Calculated properties

Task: estimate the DFT-PBEsol result for ZrTiPbO2 (Cmcm, no. 63) (remark: doubtful).
Answer: G_H 44.82 GPa, Hill Young's modulus E_H 114.4 GPa, maximum phonon frequency at Γ (simulation cell) 569.8 cm⁻¹, energy of mixing ΔE_mix (reference states: Zr2PbO2 and Ti2PbO2, both in space group I4/mmm) 14.41 meV/atom, Voigt-Reuss-Hill Poisson ratio ν_VRH 0.276 and isotropic aggregate V_P 4.182 km/s

Q: What does LDA+SOC give for SrMoF6 (R-3)?
A: The DOS within ~0.2 eV of E_F is 0.916 states/eV per atom, the maximum local spin moment is 1.651 Bohr magnetons and the max. abs. orbital moment on a single atom is 0.327 Bohr magnetons.

Task: estimate the DFT-r2SCAN result for Ru7Rh (P-6m2, no. 187).
Answer: density ρ 12.45 g/cm³, average nearest-neighbour interatomic distance 2.635 Å, unit-cell parameter a 2.702 Å, lattice constant c 17.10 Å and average Rh-site bond length (12 nearest neighbors) 2.691 Å

Q: What does PET-MAD-S 1.6 (machine-learned potential) give for Pb6S5Se (C2/m, no. 12)?
A: The G_H is 25.90 GPa, the Hill Young's modulus E_H is 67.11 GPa, the Voigt-Reuss-Hill Poisson ratio ν_VRH is 0.296, the isotropic aggregate V_P is 3.441 km/s, the aggregate shear-wave velocity V_S is 1.854 km/s and the Debye temperature from elastic constants is 204.8 K.

Task: estimate the Stillinger-Weber (force field) result for CdZnSeTe (Pmm2, no. 25).
Answer: V/N 28.0 A^3/atom

Q: What does optB86b-vdW give for LaYCo2 (Amm2, no. 38) (remark: doubtful: it includes the strain energy of another functional's geometry)?
A: The energy of mixing ΔE_mix (reference states: LaCo and YCo, both in space group P63/mmc) is 19.36 meV/atom.

Task: estimate the DFT-r2SCAN result for c-BN (+1% biaxial strain in the (111) plane).
Answer: ΔE vs. the undeformed cell 3.589 meV/atom and direction-averaged in-plane stress σ_ip (positive for tension) 10.29 GPa

Q: What does DFT-r2SCAN give for LuIr (P6_3/mmc, no. 194) (-1.2% uniaxial strain along [0001])?
A: The V/N is 21.5 A^3/atom.
Experiment gives unstrained LuIr (Pm-3m) a volume of 18.50 Å³/atom (diffraction).

Q: What does AM05+SOC give for D019 Ni3In (-2.4% uniaxial strain along [1-100])?
A: The calculated band gap is 0.00 eV.
When unstrained Ni3In (P63/mmc) is measured, the band gap is 0 eV (a metal, no gap).

Q: What does SevenNet-0 (machine-learned potential) give for Ti3Ir2ZnGa2Al (Amm2, no. 38)?
A: The bulk modulus B is 127 GPa.

Task: estimate the DFT-r2SCAN result for La2PdIrIn4 (Amm2, no. 38).
Answer: avg. distance from Pd to its 9 NNs 2.943 Å

Task: estimate the vdW-DF3-opt2 result for β1-Cu3Al (Fm-3m, no. 225) (remark: doubtful: it includes the strain energy of another functional's geometry).
Answer: ΔE_f -0.17 eV/atom
In experiments on Cu3Al (phase not stated), the formation enthalpy is -16.8 kcal/mol (298 K).

Q: What does PET-OMAD-S (machine-learned potential) give for Mg2Cd3S5 (R3m, no. 160) (+0.75% biaxial strain in the (0001) plane)?
A: The ΔE vs. the undeformed cell is 0.842 meV/atom and the direction-averaged in-plane stress σ_ip (positive for tension) is 0.730 GPa.

Task: estimate the HSE12s result for Hg2SnSiAs4 (I-42m, no. 121).
Answer: V/N 26.1 A^3/atom

Task: estimate the optB88-vdW result for SrMgZnGa2 (I-4m2, no. 119) (at 3 GPa).
Answer: calculated band gap 0.00 eV

Q: What does WC give for Cu3Si2 (R-3m)?
A: The V/N is 12.2 A^3/atom.

Task: estimate the AM05+SOC result for B19 TiAu (-1% biaxial strain in the (100) plane).
Answer: total magnetic moment per atom 0.26 μB/atom

Task: estimate the DFT-r2SCAN result for SrCaCd2 (Fm-3m, no. 225).
Answer: DOS within ~0.2 eV of E_F 0.655 states/eV per atom, Fermi velocity averaged over the Fermi surface 6.750 10⁵ m/s, direction-averaged ω_p 5.435 eV and (ρλ)_avg over directions 12.71 10⁻¹⁶ Ω m²

Q: What does r2SCAN+D3(BJ) give for Sn3VS7Te (P3m1, no. 156)?
A: The total magnetic moment per atom is 0.10 μB/atom.

Q: What does rVV10 give for HfSn2Se6 (R-3) (+2.4% uniaxial strain along [11-20])?
A: The V/N is 27.1 A^3/atom.

Q: What does DFT-r2SCAN give for Y2ScAlN4 (Pmmm, no. 47)?
A: The lowest zone-centre optic mode frequency (negative when imaginary) is -311.8 cm⁻¹.

Q: What does vdW-DF-cx give for PtSeTe (P-3m1, no. 164) (-1.5% uniaxial strain along [1-100])?
A: The DOS within ~0.2 eV of E_F is 0.409 states/eV per atom.

Task: estimate the PET-OMat-S (machine-learned potential) result for MgNi2Ga (P63/mmc).
Answer: lowest zone-centre optic mode frequency (negative when imaginary) 86.67 cm⁻¹

Q: What does DFT-r2SCAN give for Cd4SnSe5 (I4/mmm, no. 139) (on the lattice of Cd4SnS5)?
A: The average nearest-neighbour interatomic distance is 2.724 Å and the average Se-site bond length (6 nearest neighbors) is 2.763 Å.